DFT-PBE gives GaIn2NAs2 in I-4m2 a lowest zone-centre optic mode frequency (negative when imaginary) of 51.70 cm⁻¹.
DFT-PBEsol gives GaAlInN3 in P3m1 a lowest zone-centre optic mode frequency (negative when imaginary) of 122.1 cm⁻¹, an average high-frequency dielectric constant of 7.702, a long-wavelength refractive index n∞ averaged over polarisation directions of 2.775 and a birefringence (ne − no) of 0.072.
MACE-MPA-0 (machine-learned potential) predicts that LiLa2ZnTl2 in P-6m2 has a lowest zone-centre optic mode frequency (negative when imaginary) of -48.33 cm⁻¹.
PBE+D3(BJ) predicts that ZnSnO2 in P4mm has a lowest zone-centre optic mode frequency (negative when imaginary) of 144.5 cm⁻¹.
GFN1-xTB (tight binding) predicts that RuO2 in P42/mnm (6 GPa) has a lowest zone-centre optic mode frequency (negative when imaginary) of 154.4 cm⁻¹.
DFT (LDA) gives Al2NP in P3m1 (biaxial ε∥ = +1%, (0001) plane) a lowest zone-centre optic mode frequency (negative when imaginary) of 149.0 cm⁻¹.
MACE-MPA-0 (machine-learned potential) predicts that Pb5S2Se3 in C2/m has a lowest zone-centre optic mode frequency (negative when imaginary) of 18.01 cm⁻¹.
DFT-PBEsol predicts that MgZn2O3 in P3m1 (8 GPa) has a lowest zone-centre optic mode frequency (negative when imaginary) of 73.09 cm⁻¹.
DFT-PBE predicts that GeTi2O6 in C222 has a lowest zone-centre optic mode frequency (negative when imaginary) of -33.91 cm⁻¹ and an average high-frequency dielectric constant of 3.238.
PET-OMat-S (machine-learned potential) gives Li2La2PbSi2 in Cmc21 a lowest zone-centre optic mode frequency (negative when imaginary) of 47.83 cm⁻¹.
LDA+U gives Mg2STe in P-4m2 a lowest zone-centre optic mode frequency (negative when imaginary) of 84.32 cm⁻¹.
MACE-MPA-0 (machine-learned potential) gives Nb3V3S8 in Pm a lowest zone-centre optic mode frequency (negative when imaginary) of 71.21 cm⁻¹.
MEAM (force field) predicts that MnFe2 in Fmmm has a lowest zone-centre optic mode frequency (negative when imaginary) of 102.2 cm⁻¹.
PET-OMat-S (machine-learned potential) predicts that NiRu in P4/mmm (cell parameters taken from NiFe) has a lowest zone-centre optic mode frequency (negative when imaginary) of 224.6 cm⁻¹.
DFT-PBEsol gives Pb2ZrTiO6 in P4mm a lowest zone-centre optic mode frequency (negative when imaginary) of -32.56 cm⁻¹, an average high-frequency dielectric constant of 6.732, a long-wavelength refractive index n∞ averaged over polarisation directions of 2.595 and a birefringence (ne − no) of -0.081. As measured, PbZr0.5Ti0.5O3 (alloy, P4mm) has a refractive index of 2.54 (film, ellipsometry at 633 nm). As measured, PbZr0.5Ti0.5O3 (perovskite, P4mm) has an electronic permittivity of 5.64 (film, spectroscopic ellipsometry).
DFT-PBE predicts that Au2PbSb2 in Cmcm has a lowest zone-centre optic mode frequency (negative when imaginary) of -33.46 cm⁻¹.
PET-OMAD-S (machine-learned potential) predicts that Ga4Sn3Ge in I-42m has a lowest zone-centre optic mode frequency (negative when imaginary) of 33.38 cm⁻¹.
MACE-MPA-0 (machine-learned potential) predicts that NaLaRu2O6 in P4/mmm has a lowest zone-centre optic mode frequency (negative when imaginary) of 10.13 cm⁻¹.
PET-OMat-S (machine-learned potential) predicts that CuHfTiAs3 in Pmm2 has a lowest zone-centre optic mode frequency (negative when imaginary) of 65.20 cm⁻¹.
DFT-PBEsol gives Li2SnN2 in P-3m1 a lowest zone-centre optic mode frequency (negative when imaginary) of 255.1 cm⁻¹, an average high-frequency dielectric constant of 6.271, a long-wavelength refractive index n∞ averaged over polarisation directions of 2.504 and a birefringence (ne − no) of -0.306.
DFT-PBEsol predicts that c-Zr3N4 in I-43d has a lowest zone-centre optic mode frequency (negative when imaginary) of 140.7 cm⁻¹.
DFT-PBEsol predicts that SiGe in R-3m ((0001) in-plane biaxial strain of +1%, no out-of-plane cell relaxation) has a lowest zone-centre optic mode frequency (negative when imaginary) of 74.04 cm⁻¹.
DFT (LDA) gives Li2NaPb in Fm-3m a lowest zone-centre optic mode frequency (negative when imaginary) of 140.8 cm⁻¹.
DFT (LDA) predicts that SnMoS4 in P-6m2 has a lowest zone-centre optic mode frequency (negative when imaginary) of 38.29 cm⁻¹.